Computed values

Calculations on HfMnO4 in P2/c with HISS (remark: not the ground state) yield a theoretical E_gap of 3.39 eV.
Calculations on Ba₃SiGe₂O₉ in R3̄m with DFT-PBEsol yield a theoretical E_gap of 1.88 eV.
With hybrid DFT (HSE06), we obtain for HfTi4MoN6 in C2/m a theoretical E_gap of 0.00 eV.
With hybrid DFT (HSE06), we obtain for V₂CrMn (110) in Fm3̄m (4.0 Å film) a theoretical E_gap of 0.00 eV.
Calculations on Cd₅Hg₇S₁₂ in Pm with hybrid DFT (HSE06) yield a theoretical E_gap of 1.11 eV.
With DFT-PBEsol, we obtain for CoGe₂ in Fm3̄m a theoretical E_gap of 0.00 eV. Measurements on CoGe2 (phase not stated) find a band gap of 0 eV (metallic, no gap).
Calculations on the (100) surface of V2GeO6 in C2/m (20.6 Å film) with hybrid DFT (HSE06) yield a theoretical E_gap of 0.00 eV.
With hybrid DFT (HSE06), we obtain for perovskite CdSnO₃ (100) (11.2 Å film) a theoretical E_gap of 2.46 eV. Experimentally, bulk CdSnO3 (Pnma) has a band gap of 3.0 eV (powder).
Calculations on ZrAu (101) in P4/mmm (9.8 Å film) with hybrid DFT (HSE06) yield a theoretical E_gap of 0.00 eV.
Calculations on the (110) surface of BaSr2Pd2 in Cmc21 (13.2 Å film) with hybrid DFT (HSE06) yield a theoretical E_gap of 0.00 eV.
With HSE12s, we obtain for BaCu₂Ga₅ (010) in Immm (17.7 Å film) a theoretical E_gap of 0.00 eV.
With mTASK, we obtain for Cd₂Nb₂O₇ in C2/m a theoretical E_gap of 4.50 eV.
With hybrid DFT (HSE06), we obtain for Pd₃Ag₂Sn (010) in Cmmm (6.1 Å film) a theoretical E_gap of 0.00 eV.
With DD-RSH-CAM, we obtain for Zn₃Al₃As₂PS₃ in Cm a theoretical E_gap of 2.76 eV.
Calculations on In₂TaNbO₈ in P2 with DFT-PBEsol yield a theoretical E_gap of 3.35 eV.
Calculations on an isolated sheet of UB₂O₆ in C2 (1 layer) with r2SCAN+D3(BJ) yield a theoretical E_gap of 2.89 eV.